{"formula": "Lu2Ru3Si5", "sg": "Ibam", "xc": "PET-OMat-S (machine-learned potential)", "shear modulus (VRH average) [GPa]": 81.10, "VRH-averaged elastic modulus E [GPa]": 208.3, "Hill-averaged Poisson ratio": 0.284, "polycrystalline longitudinal sound velocity [km s⁻¹]": 5.718, "polycrystalline shear wave velocity [km s⁻¹]": 3.139, "elastic-constant Debye temperature TD [K]": 413.4}
{"formula": "rutile germanium(IV) oxide", "case": "uniaxial strain ∥ [110]: +0.75%", "xc": "PBE", "cell volume per atom [Å³ per atom]": 9.8, "experiment": "unstrained GeO2 (P42/mnm): volume 9.21 Å³/atom (diffraction)"}
{"formula": "Sn3Si5", "sg": "R3m", "case": "+2.4% biaxial strain in the (0001) plane", "xc": "r²SCAN", "calculated energy gap [eV]": 0.00}
{"formula": "Pb6SSe2Te3", "sg": "C2", "xc": "optB86b-vdW", "remark": "doubtful: it includes the strain energy of another functional's geometry", "ΔEf [eV/atom]": -0.48}
{"formula": "VO2", "sg": "Fm-3m", "xc": "HSE06", "net spin moment [μB per atom]": 0.33}
{"formula": "Mg10GeBi", "sg": "C2", "case": "under 1.5 GPa pressure", "xc": "PBEsol", "cell volume per atom [Å³ per atom]": 21.8}
{"formula": "alpha-germanium(II) selenide", "sg": "Pnma", "xc": "LDA", "cell volume per atom [Å³ per atom]": 21.4, "experiment": "volume 22.91 Å³/atom (diffraction)"}
{"formula": "NiPtCo2Si4", "sg": "Pm", "xc": "PBEsol", "lattice constant a [Å]": 5.143, "unit-cell parameter b [Å]": 3.327, "cell parameter along the c axis [Å]": 5.795, "ρ_calc [g/cm3]": 8.105, "avg. NN distance rNN [Å]": 2.278, "∠(a, c) of the conventional cell [°]": 90.37}
{"formula": "ordered Mg0.5Zn0.5F2", "sg": "Cmmm", "xc": "LDA", "frequency of the lowest Γ-point optical mode (negative values denote imaginary frequencies) [1/cm]": 53.53}
{"formula": "rock-salt indium mononitride", "case": "relaxed from the rocksalt structure", "xc": "SCAN", "cell volume per atom [Å³ per atom]": 12.5, "experiment": "InN (P63mc): volume 15.39 Å³/atom (diffraction)"}
{"formula": "anhydrous calcium sulfate", "sg": "F-43m", "case": "uniaxial strain ∥ [111]: -2%", "xc": "RPBE", "CBM effective mass [m₀]": 0.71}
{"formula": "α-iron(II) sulphate", "case": "ferromagnetically ordered", "xc": "HSE06", "net spin moment [μB per atom]": 0.67}
{"formula": "PtTaSe4", "sg": "P2/m", "xc": "LDA", "near-Fermi-level density of states (DOS, window half-width ≈ 0.2 eV) [states/eV per atom]": 0.563}
{"formula": "Ga4TaHf", "sg": "Pmmm", "xc": "PBE", "near-Fermi-level density of states (DOS, window half-width ≈ 0.2 eV) [states/eV per atom]": 0.420}
{"formula": "Pb3GeSe4", "sg": "Pm-3m", "case": "cell parameters taken from Ba3GeSe4", "xc": "PBEsol", "avg. NN distance rNN [Å]": 3.194, "average nearest-neighbor distance at the 6-coordinate Pb site [Å]": 3.194}
{"formula": "WHfSi", "sg": "P3m1", "xc": "r²SCAN", "elastic-constant Debye temperature TD [K]": 215.2}